Computed values

- TiCu2Al in Fm-3m: SCAN mean density of states in a window of roughly ±0.2 eV centred on EF 0.392 states/eV per atom, avg. Fermi velocity vF 5.453 10⁵ m/s
- C8H28F6N2O4V2 in P-1, under 2 GPa pressure: r²SCAN+D3(BJ) (remark: without LO-TO splitting) top zone-centre optical mode 3330 1/cm
- In2Ga3P4Sb in R3m, -4.5% uniaxial strain along [11-20], other dimensions held: r2SCAN meta-GGA mean distance to the closest neighbouring atom 2.399 Å, smallest first-neighbour distance of indium 2.483 Å, largest In–ligand distance in the first coordination shell 2.537 Å
- AuAlSe2 in R3m: HSE06 hybrid DFT (remark: doubtful: it includes the strain energy of another functional's geometry) ΔHf -0.5 eV/atom
- BaLaMn2S5 in P4/mmm, under 8 GPa pressure: DFT (PBEsol) volume change -12.88 %
- Fe2MnSi3 in Cmmm, lattice parameters set to MnFe2Ge3 values: HSE06 hybrid DFT magnetic moment 1.4 Bohr magnetons per atom
- CdS7Zn6 in R3m: Stillinger-Weber (force field) mean atomic volume 20 Å3/atom
- Al2Pt3Rh3 in Pmmm: optB88-vdW mean density of states in a window of roughly ±0.2 eV centred on EF 0.700 states/eV per atom
- Bi2O6RuTi in C2/m: DFT (PBEsol) ρ_calc 8.964 g/cc, mean distance to the closest neighbouring atom 2.036 Å, lattice parameter a 5.846 Å, unit cell dimension b 5.430 Å, c 7.759 Å, cell angle beta (conventional cell) 94.26 degrees
- Mn16SiGe in C2/m: HSEsol mean density of states in a window of roughly ±0.4 eV centred on EF 0.581 states/eV per atom
- Mo3S7TeZr in P3m1: r²SCAN+D3(BJ) ΔHf -1.0 eV/atom
- AlRu9 in P-6m2: DFT (PBEsol) mean atomic volume 13 Å3/atom
- C4Zr5 in R-3m: DFT (PBEsol) mean atomic volume 14 Å3/atom
- Mg5Zn in Amm2, (100) in-plane biaxial strain of +3%: HISS mean atomic volume 22 Å3/atom
- C5H13O3P in P21/c, under 2 GPa pressure: r²SCAN+D3(BJ) calculated Eg^dir 5.970 eV
- alpha-P2Zn3, under uniaxial strain of +1.2% in the [001] direction: r2SCAN meta-GGA hole eff. mass (directional harmonic avg.) 0.241 mₑ, strain-induced change in total energy 0.532 meV atom⁻¹, stress along the uniaxial loading direction (positive for tension) 0.976 GPa
- L12 Fe3Pt in Pm-3m, +1% biaxial strain in the (111) plane, other dimensions held: OFR2 mean density of states in a window of roughly ±0.2 eV centred on EF 1.059 states/eV per atom, avg. Fermi velocity vF 3.068 10⁵ m/s, spin polarisation of the electronic states near the Fermi level -68.58 %, largest atomic spin magnetic moment 2.804 Bohr magnetons, strain-induced change in total energy 2.083 meV atom⁻¹, half-trace of the in-plane stress tensor (compression negative) 3.461 GPa [measured: unstrained Fe3Pt (Pm-3m): ordered moment = 2.7 μB (for Fe)]
- CaGa2Se2Te2 in Cccm: HSE06 hybrid DFT frequency of the lowest Γ-point optical mode (negative values denote imaginary frequencies) 35.90 1/cm
- HfZrO4 in Cmmm, +2.25% shear strain between [100] and [001]: HSE06 hybrid DFT calculated Eg^dir 5.322 eV, hole eff. mass (directional harmonic avg.) 1.853 mₑ, strain-induced change in total energy 2.221 meV atom⁻¹, stress in shear 2.511 GPa
- HfPtS8Sn2 in P3m1, (0001) biaxial strain, ε∥ = +3.6%, ε⊥ = 0: rev-vdW-DF2 onset of the high-absorption region (α ≥ 10/μm) 1.609 eV, reflectance (589 nm) 36.56 %, n(589 nm) 3.773, k (589 nm) 1.004, n(193 nm) 2.375, k (193 nm) 2.080
- BaLa4Y4 in I4/mmm: vdW-DF-cx ΔHf 0.1 eV/atom
- As3BIn3N in R3m: SOGGA mean density of states in a window of roughly ±0.2 eV centred on EF 0.198 states/eV per atom
- Ag6Si in P4/mmm: r2SCAN meta-GGA frequency of the lowest Γ-point optical mode (negative values denote imaginary frequencies) 77.00 1/cm
- Sr2AuSbO6 in C2/m: SCAN calculated Eg^dir 2.459 eV